Simulation summary

rhombohedral FeBiS₃ (space group #160), 4 GPa | GGA-PBEsol | theoretical band gap E_g 0.00 eV
orthorhombic HfO₂ (space group #60) | r²SCAN+rVV10 | average electron effective mass 0.99 m0
NiGa2Se4 (space group I-42m) | GGA-PBE | volume 24.3 Å^3/atom
WReSe2Te2 (space group P-6m2) | r²SCAN+D3(BJ) | volume 22.5 Å^3/atom
BaSn3O4, sheet | BLYP+SOC (remark: doubtful) | electron affinity χ 3.36 eV
cubic AlSb (space group #216) | GGA-PBEsol | volume 29.1 Å^3/atom [measured: volume = 28.86 Å³/atom (diffraction)]
tetragonal Al₇NiPt₂Ru₄ (space group #99), ε_[110] = +1.2%, uniaxial | GGA-PBEsol | volume 13.3 Å^3/atom
ReMoS₄, sheet | GGA-PBE | lowest zone-center optical phonon frequency (negative if imaginary) 108.3 cm⁻¹
hexagonal Lu₂O₃ | GW (G0W0@PBE) (remark: doubtful) | theoretical minimum direct band gap 4.250 eV [measured: Lu2O3 (Ia-3): band gap = 5.5 eV]
rhombohedral BiSbSe₂Te (space group #160) | PET-OMAD-S+D3(BJ) (machine-learned potential) | volume 27.2 Å^3/atom
orthorhombic AlGa₂P₂Sb (space group #44), (001) biaxial strain, ε = -2.25% | GGA-PBE | volume 23.1 Å^3/atom
tetragonal GeSc₂Se₂Te₂ (space group #119), under uniaxial strain of +3% in the [100] direction, other dimensions fixed | PET-OMAD-S (machine-learned potential) | strain energy per atom 8.843 meV/atom | uniaxial tensile stress (negative in compression) 3.456 GPa
monoclinic ordered Cd₀.₆₂₅Hg₀.₃₇₅Te (space group #6), (010) biaxial strain, ε = +1.5% | DFT-LDA | mean in-plane stress σ_∥ (positive = tensile) 0.959 GPa
GeSi2N4 (space group Imma), +0.8% biaxial strain in the (001) plane | GFN1-xTB (tight binding) | volume 9.5 Å^3/atom
tetragonal Sn₂CGe (space group #115), 1.5 GPa | PET-OMAD-S (machine-learned potential) | lowest zone-center optical phonon frequency (negative if imaginary) 78.26 cm⁻¹
SiGe5N8 (space group Pm), -0.5% uniaxial strain along [010] | GGA-PBEsol | strain energy per atom 0.402 meV/atom | uniaxial tensile stress (negative in compression) -1.974 GPa
trigonal Re₂BiCsO₈ (space group #164), (0001) biaxial strain, ε = +3% | r²SCAN | a 6.092 Å | c lattice constant 8.390 Å | volumetric mass density 5.186 g/cm3 | average nearest-neighbor distance 1.945 Å | minimum first-shell distance around O 1.741 Å | distance from O to its farthest first-shell neighbor 1.795 Å
orthorhombic Sn₂Fe (space group #69) | r²SCAN | magnetic moment per atom 0.00 Bohr magnetons per atom
orthorhombic BC₂As (space group #25), (100) biaxial strain, ε = +1% | GGA-PBEsol | distance from B to its farthest first-shell neighbor 1.700 Å | ε_zz (z normal to the (100) plane) -0.283 %
SnTaTe₄, sheet, in-plane ε_xx = ε_yy = +3% | GGA-PBEsol | average nearest-neighbor distance 2.818 Å | vertical height h between the lowest and highest atoms 3.366 Å | minimum first-shell distance around Sn 2.993 Å | distance from Sn to its farthest first-shell neighbor 3.063 Å
Cd2SSe (space group Pm), -1.5% uniaxial strain along [100], other dimensions held | HSE06@PBE | theoretical minimum direct band gap 1.641 eV
In3Al3N4P2 (space group Cm) | vdW-DF-C09 | enthalpy of formation -0.55 eV/atom
monoclinic AlB₂N₃ (space group #9) | HSE | theoretical minimum direct band gap 4.788 eV
tetragonal CoBa₂HgO₄ (space group #123) | SevenNet-l3i5 (machine-learned potential) (remark: doubtful: it relaxed to a cell whose proportions differ from the given one's by over 8%) | volume 19.2 Å^3/atom
cubic double perovskite BiNaCs₂I₆, (111) biaxial strain, ε = -1.5% | r²SCAN | theoretical band gap E_g 2.54 eV
rhombohedral Al₄C₃ | mBJ | theoretical band gap E_g 2.00 eV [measured: band gap = 2.3 eV (single crystal, optical absorption)]
Y4PSe3 (space group Pm-3m), on the lattice of Y4PTe3 | GGA-PBE | bulk modulus B 38 GPa
orthorhombic WTiSi₄ (space group #38), ε_[100] = +2%, uniaxial | PET-MAD-S 1.6 (machine-learned potential) | volume 13.8 Å^3/atom
hexagonal MgNaP (space group #186), (0001) plane strained biaxially by +2.25%, remaining dimensions unchanged | DFT-LDA | average nearest-neighbor distance 2.641 Å | minimum first-shell distance around Mg 2.529 Å | distance from Mg to its farthest first-shell neighbor 2.529 Å
M-NbYO₄, ε_[001] = +0.75%, uniaxial | r²SCAN+rVV10 | directionally averaged hole effective mass (harmonic mean) 1.751 m0
cubic HfSiO₄ (space group #216) | GGA-PBE | G_VRH 21.86 GPa | Young's modulus E in the Hill approximation 61.38 GPa | single-crystal elastic constant C11 126.2 GPa | single-crystal elastic constant C12 97.00 GPa | single-crystal elastic constant C44 28.61 GPa [measured: HfSiO4 (I41/amd): Young's modulus = 297 GPa (powder, nanoindentation)]
WNbS₂Se₂, sheet, in-plane ε_xx = ε_yy = -0.75% | r²SCAN+rVV10 (remark: doubtful) | workfunction 5.93 eV